Relaxed structures from a DFT study of interstitial Pd in Bi2Te3 (R-3m)

They can include metastable forms and reference structures, such as a clean host or a free molecule. Learned potentials proposed many of the starting structures, and made any amorphous part.

A periodic cell (Bi20PdTe30, charge +3, net moment 1 μB), relaxed in DD-RSH-CAM:
51
Lattice="-10.9873 3.8061 0 -2.1975 6.3435 -10.4599 -2.1975 -8.8809 -10.4599" pbc="T T T"
Te -4.412 -2.52 -20.883
Bi -13.165 -0.017 -18.856
Bi -8.758 -0.085 -18.842
Te -10.991 -1.278 -17.075
Te -6.603 -1.349 -17.106
Te -13.195 2.501 -17.139
Te -13.176 -2.526 -14.311
Te -8.793 -2.477 -14.296
Te -4.39 -2.453 -14.31
Te -10.976 1.326 -14.314
Te -13.137 5.098 -14.278
Te -8.67 5.06 -14.252
Te -6.583 1.373 -14.204
Bi -6.6 -3.749 -12.575
Bi -13.23 0.034 -12.647
Bi -8.87 -0.008 -12.55
Bi -10.971 3.792 -12.56
Bi -11.001 -3.788 -12.53
Bi -4.345 0.025 -12.496
Bi -13.139 7.536 -12.517
Bi -6.572 3.794 -12.34
Te -8.767 -5.091 -10.502
Te -4.395 -5.142 -10.537
Te -6.612 -1.233 -10.504
Te -13.153 2.532 -10.535
Te -11.01 6.35 -10.486
Te -10.959 -1.273 -10.44
Te -8.815 2.544 -10.391
Te -4.369 2.504 -10.423
Te -6.586 6.411 -10.39
Bi -4.409 -2.523 -8.585
Bi -2.235 -6.46 -8.446
Bi -8.831 -2.462 -8.412
Bi -6.635 1.247 -8.429
Bi -10.995 1.286 -8.365
Bi -2.111 1.277 -8.377
Bi -4.383 5.019 -8.35
Bi -8.738 5.044 -8.282
Te -2.309 -3.789 -6.674
Te -4.399 -0.103 -6.721
Te -6.493 -3.734 -6.633
Te -8.83 -0.022 -6.649
Te -6.592 3.725 -6.616
Te -2.188 3.747 -6.631
Te -10.99 3.751 -6.612
Pd -4.389 -2.54 -5.232
Te -2.291 -1.34 -3.834
Te -8.774 2.575 -3.787
Te -4.378 2.619 -3.82
Bi -2.224 1.358 -2.083
Bi -6.549 1.384 -2.022

A periodic cell (Bi20PdTe30, charge +2, net moment 2 μB), relaxed in DD-RSH-CAM:
51
Lattice="-10.9873 3.8061 0 -2.1975 6.3435 -10.4599 -2.1975 -8.8809 -10.4599" pbc="T T T"
Te -4.417 -2.535 -20.901
Bi -8.783 -0.069 -18.856
Bi -13.188 -0.034 -18.865
Te -11.008 -1.308 -17.097
Te -6.624 -1.349 -17.119
Te -13.219 2.485 -17.148
Te -13.189 -2.521 -14.306
Te -8.797 -2.486 -14.3
Te -4.389 -2.472 -14.297
Te -10.994 1.313 -14.31
Te -13.149 5.102 -14.282
Te -8.706 5.069 -14.25
Te -6.585 1.368 -14.235
Bi -6.607 -3.766 -12.574
Bi -13.221 0.007 -12.607
Bi -8.872 -0.006 -12.554
Bi -10.991 3.784 -12.559
Bi -11.009 -3.794 -12.538
Bi -4.353 0.016 -12.507
Bi -13.155 7.558 -12.521
Bi -6.582 3.809 -12.367
Te -8.793 -5.099 -10.502
Te -4.412 -5.13 -10.526
Te -10.99 -1.276 -10.469
Te -6.623 -1.255 -10.509
Te -13.178 2.536 -10.527
Te -11.009 6.329 -10.472
Te -8.821 2.516 -10.414
Te -4.388 2.501 -10.432
Te -6.6 6.377 -10.415
Bi -4.429 -2.563 -8.575
Bi -2.247 -6.453 -8.452
Bi -8.843 -2.505 -8.419
Bi -6.657 1.231 -8.433
Bi -11.008 1.269 -8.383
Bi -2.139 1.252 -8.387
Bi -4.406 5.013 -8.369
Bi -8.779 5.046 -8.336
Te -6.566 -3.795 -6.673
Te -2.306 -3.824 -6.692
Te -4.427 -0.122 -6.706
Te -8.851 -0.049 -6.658
Te -11.004 3.74 -6.632
Te -6.624 3.72 -6.643
Te -2.215 3.734 -6.645
Pd -4.409 -2.549 -5.239
Te -2.248 -1.302 -3.808
Te -8.782 2.567 -3.795
Te -4.39 2.596 -3.824
Bi -2.23 1.315 -2.088
Bi -6.569 1.358 -2.03

A periodic cell (Bi20PdTe30, charge +1, net moment 1 μB), relaxed in DD-RSH-CAM:
51
Lattice="-10.9873 3.8061 0 -2.1975 6.3435 -10.4599 -2.1975 -8.8809 -10.4599" pbc="T T T"
Bi -8.764 -0.053 -18.851
Bi -13.175 -0.011 -18.865
Te -10.999 -1.297 -17.107
Te -6.61 -1.341 -17.108
Te -13.201 2.496 -17.133
Te -13.168 -2.506 -14.277
Te -8.777 -2.479 -14.267
Te -4.37 -2.475 -14.275
Te -10.956 1.323 -14.275
Te -13.151 5.105 -14.271
Te -6.587 1.321 -14.221
Te -8.748 5.112 -14.231
Bi -13.19 0.027 -12.574
Bi -10.991 -3.794 -12.521
Bi -6.595 -3.773 -12.54
Bi -8.83 0.001 -12.514
Bi -4.367 0.016 -12.507
Bi -10.985 3.817 -12.53
Bi -13.171 7.576 -12.524
Bi -6.597 3.805 -12.424
Te -8.779 -5.068 -10.464
Te -4.39 -5.116 -10.509
Te -6.599 -1.258 -10.475
Te -13.168 2.529 -10.494
Te -4.381 2.527 -10.451
Te -2.204 6.338 -10.463
Te -10.996 6.356 -10.492
Te -10.973 -1.28 -10.433
Te -8.798 2.548 -10.432
Te -6.592 6.385 -10.418
Bi -4.381 -2.533 -8.5
Bi -2.212 -6.42 -8.425
Bi -8.798 -2.501 -8.404
Bi -10.982 1.261 -8.395
Bi -6.613 1.256 -8.418
Bi -2.151 1.269 -8.411
Bi -4.389 5.043 -8.386
Bi -8.779 5.052 -8.353
Te -2.23 -3.843 -6.694
Te -8.816 -0.03 -6.655
Te -4.396 -0.05 -6.703
Te -11.011 3.754 -6.65
Te -2.204 3.75 -6.66
Te -6.528 -3.793 -6.626
Te -6.612 3.747 -6.649
Pd -4.384 -2.542 -5.239
Te -2.253 -1.285 -3.842
Te -8.769 2.581 -3.794
Te -4.373 2.611 -3.819
Bi -2.219 1.325 -2.075
Bi -6.574 1.346 -2.043

A periodic cell (Bi20PdTe30), relaxed in DD-RSH-CAM:
51
Lattice="-10.9873 3.8061 0 -2.1975 6.3435 -10.4599 -2.1975 -8.8809 -10.4599" pbc="T T T"
Bi -13.175 -0.029 -18.866
Bi -8.777 0.013 -18.859
Te -10.982 -1.311 -17.149
Te -6.608 -1.32 -17.134
Te -13.227 2.482 -17.147
Te -8.833 2.493 -17.096
Te -13.14 -2.462 -14.266
Te -8.765 -2.497 -14.285
Te -4.378 -2.48 -14.272
Te -10.966 1.317 -14.275
Te -13.169 5.108 -14.276
Te -6.595 1.303 -14.245
Te -8.775 5.118 -14.243
Bi -10.973 -3.755 -12.499
Bi -6.587 -3.786 -12.541
Bi -8.8 -0.005 -12.541
Bi -4.402 0.014 -12.499
Bi -13.183 0.051 -12.518
Bi -10.996 3.821 -12.522
Bi -6.631 3.79 -12.46
Bi -13.163 7.598 -12.541
Te -8.786 -5.064 -10.457
Te -4.393 -5.055 -10.478
Te -6.591 -1.285 -10.459
Te -2.219 -1.261 -10.456
Te -10.998 -1.248 -10.454
Te -8.836 2.526 -10.47
Te -4.387 2.523 -10.458
Te -10.995 6.342 -10.48
Te -6.544 6.36 -10.469
Bi -2.203 -6.436 -8.505
Bi -6.664 1.262 -8.493
Bi -8.717 5.115 -8.513
Bi -8.81 -2.533 -8.386
Bi -4.386 5.047 -8.387
Bi -4.384 -2.543 -8.32
Bi -2.192 1.232 -8.324
Bi -11.071 1.293 -8.283
Te -6.625 3.762 -6.715
Te -2.265 -4.021 -6.563
Te -8.826 -0.032 -6.648
Te -4.525 0.004 -6.628
Te -2.206 3.768 -6.639
Te -10.851 3.877 -6.614
Pd -2.128 -1.328 -6.514
Te -8.755 2.588 -3.784
Te -4.372 2.591 -3.809
Te -2.212 -1.239 -3.743
Bi -6.592 1.294 -2.052
Bi -2.172 1.341 -2.075
Te -10.974 3.795 -0.017

A periodic cell (Bi20PdTe30, charge +2), relaxed in DD-RSH-CAM:
51
Lattice="-10.9873 3.8061 0 -2.1975 6.3435 -10.4599 -2.1975 -8.8809 -10.4599" pbc="T T T"
Bi -13.169 -0.005 -18.87
Bi -8.759 -0.086 -18.846
Te -6.609 -1.356 -17.102
Te -11.001 -1.279 -17.095
Te -13.194 2.498 -17.134
Te -13.166 -2.524 -14.289
Te -8.791 -2.481 -14.27
Te -4.384 -2.464 -14.297
Te -10.953 1.326 -14.286
Te -13.154 5.085 -14.274
Te -6.604 1.312 -14.194
Te -8.72 5.086 -14.239
Bi -6.603 -3.765 -12.555
Bi -13.214 0.043 -12.625
Bi -10.997 -3.8 -12.514
Bi -8.845 -0.011 -12.516
Bi -4.376 0.011 -12.5
Bi -10.975 3.809 -12.54
Bi -13.164 7.535 -12.531
Bi -6.602 3.774 -12.395
Te -8.764 -5.072 -10.473
Te -4.391 -5.142 -10.531
Te -6.605 -1.248 -10.477
Te -13.158 2.514 -10.513
Te -2.218 6.342 -10.453
Te -11.01 6.367 -10.518
Te -10.959 -1.29 -10.407
Te -4.375 2.517 -10.449
Te -8.809 2.564 -10.413
Te -6.591 6.41 -10.396
Bi -4.378 -2.5 -8.529
Bi -2.218 -6.444 -8.429
Bi -8.805 -2.462 -8.4
Bi -10.99 1.269 -8.385
Bi -6.605 1.26 -8.426
Bi -2.136 1.281 -8.409
Bi -4.381 5.035 -8.371
Bi -8.755 5.037 -8.302
Te -2.26 -3.816 -6.688
Te -8.812 -0.011 -6.654
Te -4.378 -0.041 -6.729
Te -2.191 3.751 -6.657
Te -6.46 -3.739 -6.591
Te -6.598 3.736 -6.628
Te -11.015 3.752 -6.639
Pd -4.384 -2.542 -5.236
Te -2.323 -1.34 -3.879
Te -8.775 2.578 -3.793
Te -4.373 2.626 -3.823
Bi -2.224 1.36 -2.077
Bi -6.566 1.367 -2.04

A periodic cell (Bi20PdTe30, charge +4), relaxed in DD-RSH-CAM with forces of up to 0.12 eV/Å left:
51
Lattice="-10.9873 3.8061 0 -2.1975 6.3435 -10.4599 -2.1975 -8.8809 -10.4599" pbc="T T T"
Bi -13.15 -0.021 -18.864
Bi -8.746 0.045 -18.832
Te -10.933 -1.261 -17.112
Te -6.62 -1.312 -17.115
Te -13.232 2.458 -17.128
Te -8.83 2.519 -17.083
Te -13.185 -2.757 -14.549
Te -8.778 -2.523 -14.324
Te -4.393 -2.464 -14.312
Te -10.989 1.326 -14.333
Te -6.638 1.327 -14.317
Te -13.19 5.131 -14.329
Bi -10.926 -3.876 -12.574
Bi -6.604 -3.776 -12.577
Bi -8.841 0.007 -12.594
Bi -4.468 0.04 -12.578
Bi -10.999 3.847 -12.604
Bi -13.204 0.233 -12.485
Bi -6.727 3.718 -12.491
Bi -13.123 7.508 -12.512
Te -2.245 -1.322 -10.587
Te -8.813 -5.05 -10.474
Te -4.389 -5.046 -10.486
Te -6.615 -1.273 -10.482
Te -8.831 2.487 -10.462
Te -13.168 -5.039 -10.418
Te -11.016 -1.243 -10.434
Te -4.35 2.491 -10.422
Te -10.989 6.275 -10.449
Te -6.554 6.346 -10.426
Bi -2.22 -6.507 -8.492
Bi -4.482 -2.609 -8.453
Bi -6.698 1.254 -8.488
Bi -8.822 -2.546 -8.375
Bi -11.118 1.092 -8.45
Bi -8.623 5.197 -8.383
Bi -2.275 1.326 -8.276
Bi -4.378 5.038 -8.35
Te -8.876 -0.011 -6.68
Te -6.568 3.737 -6.664
Te -2.274 -3.763 -6.597
Te -4.44 -0.057 -6.607
Te -2.207 3.762 -6.583
Pd -1.848 -1.058 -6.351
Te -10.725 4.188 -6.114
Te -6.561 -1.212 -3.78
Te -8.72 2.516 -3.786
Te -4.405 2.553 -3.822
Te -2.223 -1.304 -3.696
Bi -2.224 1.26 -2.133
Bi -6.569 1.262 -1.987
